Simulation summary

When BaZnGa2In in No. 119 (fixed BaZnGa2Al cell) is calculated with GGA-PBEsol, the density of states within about 0.2 eV of the Fermi level is 0.279 states/eV per atom.

We ran DFT-LDA on CuIn4 in No. 229 and found that its density of states within about 0.2 eV of the Fermi level is 0.379 states/eV per atom.

When Ge2Si2C in No. 44 (external pressure of 8 GPa) is calculated with r²SCAN, the density of states within about 0.2 eV of the Fermi level is 0.072 states/eV per atom.

We ran MACE-MPA-0 (machine-learned potential) on TiAu2 in No. 191 and found that its energy of formation is -0.28 eV/atom.

When CuAg2NbS3Te in No. 8 (Cm ordering, 50% unlike pairs) is calculated with r²SCAN, the energy of formation is -0.56 eV/atom.

We ran HSE on Ge in P43212 (+3% biaxial strain in the (100) plane) and found that its volume is 21.8 Å³/atom. In the lab, unstrained Ge (P43212) shows a volume of 20.45 Å³/atom (diffraction).

We ran PET-OMat-S (machine-learned potential) on Ga4AlB3Sb8 in Pmm2 and found that its elastic Debye temperature is 284.0 K.

When In5SbAs4 in No. 139 is calculated with r2SCAN-L, the density of states within about 0.2 eV of the Fermi level is 0.547 states/eV per atom.